First-principles data

cesium nitrate-II | DFT (r2SCAN) | heat of formation: -1.1 eV atom⁻¹; vs experiment: formation enthalpy = -118.11 kcal/mol (298 K)
Heusler AlHfPd₂ (Fm3̄m) | DFT (r2SCAN) | cell parameter a: 6.379 Å; vs experiment: a = 6.37 Å (L2_1, polycrystal, powder XRD Rietveld)
bcc tantalum metal | revPBE+D3 | elastic stiffness c33: 290 GPa | elastic stiffness c44: 87.5 GPa | elastic stiffness c66: 87.5 GPa; vs experiment: C44 = 81.8 GPa (bcc, single crystal, 300 K, adiabatic)
bismuthinite (Bi2S3) (Pnma) | revTPSS | heat of formation: -0.4 eV atom⁻¹; vs experiment: formation enthalpy = -143.1 kJ/mol (bismuthinite)
calciotantite (CaO₁₁Ta₄) | r2SCAN+D4 | theoretical band gap: 4.1 eV; vs experiment: band gap = 4.4 eV (powder)
tricobalt tetrasulfide (Co₃S₄) (Fd3̄m) | revTPSS | heat of formation: -0.4 eV atom⁻¹; vs experiment: formation enthalpy = -359.2 kJ/mol, or -0.5318 eV/atom (298 K)
As₂In₂Sr (P6₃/mmc) | r2SCANh | bulk modulus B: 52 GPa
NaTl-type InLi | B3LYP | Debye temperature: 174 K
CaCuP2O7 (P21/c) | HSEsol | Cu spin moment: 0.78 μ_B
paraelectric antimony sulfide iodide, based on the r²SCAN-rVV10 crystal structure | hybrid DFT (HSE06) (remark: on the structure from r²SCAN+rVV10, of the electrons alone, at long wavelengths) | refraction index: 2.95 | n_max − n_min: 0.938; vs experiment: SbSI (phase not stated): refractive index = 3.2 (single crystal, middle principal value, typical value)
rock-salt ytterbium monotelluride | PBE+D3 | zone-center transverse-optic mode frequency ω_TO: 126 1/cm; vs experiment: zone-centre TO phonon = 98 cm⁻¹ (IR)
gold monoiodide (AuI) (P4₂/ncm) | DFT (r2SCAN) | cohesion energy: 2.41 eV atom⁻¹; vs experiment: cohesive energy = 117.4 kcal/mol, or 2.545 eV per atom (298 K)